Sn2SbCl (P-6m2) was studied in PET-OMAD-S (machine-learned potential), where its ΔE_f equals -0.30 eV per atom.

Within DFT (PBE), La2CdS4 (I-42d) is found to have a ΔE_f of -1.66 eV per atom.

Within PW91, ordered In0.5Al0.5YN2 (P3m1) is found to have a ΔE_f of -1.17 eV per atom.

Within r²SCAN+rVV10, MoP (molybdenum phosphide) (P6_3/mmc) (remark: doubtful: it includes the strain energy of another functional's geometry) is found to have a ΔE_f of -0.65 eV per atom.

RuNi2Cu (P-6m2) was studied in PET-OMat-S (machine-learned potential), where its ΔE_f equals 0.11 eV per atom.

Within DFT (PBEsol), AgCuS (silver copper sulfide) (Cmcm) is found to have a ΔE_f of -0.10 eV per atom.

SiSb (Fm-3m) was studied in DFT (PBEsol), where its ΔE_f equals 0.23 eV per atom.

ordered Cd0.5Hg0.5MnS2 (P3m1) was studied in DFT (PBEsol) (remark: not the ground state), where its ΔE_f equals -0.39 eV per atom.

6H-silicon carbide (P6_3mc) was studied in PET-MAD-S 1.6 (machine-learned potential) (remark: doubtful: it includes the strain energy of another functional's geometry), where its ΔE_f equals -0.34 eV per atom. In experiments on it, the formation enthalpy is -65.2 kJ/mol (6H, 298 K).

Within PET-OMat-S+D3(BJ) (machine-learned potential), ordered Cs0.5Rb0.5SrI3 (P4/mmm) is found to have a ΔE_f of -1.88 eV per atom.

β-silicon nitride (initial symmetry P63/m) was studied in DFT (PBE) (remark: doubtful: it includes the strain energy of another functional's geometry), where its ΔE_f equals -1.10 eV per atom. When it is measured, the formation enthalpy is -828 kJ/mol (powder, 298.15 K, fluorine combustion calorimetry).

Within DFT (PBE), PtSi (P63/mmc) is found to have a ΔE_f of -0.58 eV per atom. Measurements on PtSi (Pnma) find a formation enthalpy of -120 kJ/mol (298.15 K).

ordered Ta1.5Nb1.5Zn2 (Amm2) was studied in MACE-MPA-0 (machine-learned potential), where its ΔE_f equals 0.08 eV per atom.

ordered TiS0.5Se1.5 (P3m1) was studied in r²SCAN+D3(BJ)+SOC (remark: doubtful: it includes the strain energy of another functional's geometry), where its ΔE_f equals -1.36 eV per atom.

Tl3FeF6 (Fm-3m) was studied in PBE+U, where its ΔE_f equals -2.30 eV per atom.

Nb3W2Si3 (P6_3/mcm) was studied in DFT (PBEsol), where its ΔE_f equals -0.49 eV per atom.

Within r²SCAN+D3(BJ), ordered ZnSn0.5Ge0.5N2 (Pc) is found to have a ΔE_f of -0.25 eV per atom.

Within SevenNet-l3i5+D3(BJ) (machine-learned potential), ZnO (zinc oxide) (F-43m) is found to have a ΔE_f of -1.44 eV per atom. Measurements on ZnO (P63mc) find a formation enthalpy of -348.28 kJ/mol (298.15 K).

Within DFT (r2SCAN), Ga3SbN4 (Cm) is found to have a ΔE_f of -0.10 eV per atom.

AsNbSe2Te2 (P-6m2) was studied in PET-OMAD-S (machine-learned potential) (remark: doubtful: it includes the strain energy of another functional's geometry), where its ΔE_f equals -0.35 eV per atom.

Within DFT (PBEsol), Zn4P2S (P4/mmm) (remark: doubtful: it includes the strain energy of another functional's geometry) is found to have a ΔE_f of 0.00 eV per atom.

Within PBE+D3(BJ), WSTe (P-6m2) is found to have a ΔE_f of -0.43 eV per atom.

MgAg2SiTe4 (Aem2) was studied in SevenNet-0 (machine-learned potential), where its ΔE_f equals -0.24 eV per atom.

Within TPSS, BiRuO3 (R3c) (remark: doubtful: it includes the strain energy of another functional's geometry) is found to have a ΔE_f of -1.00 eV per atom.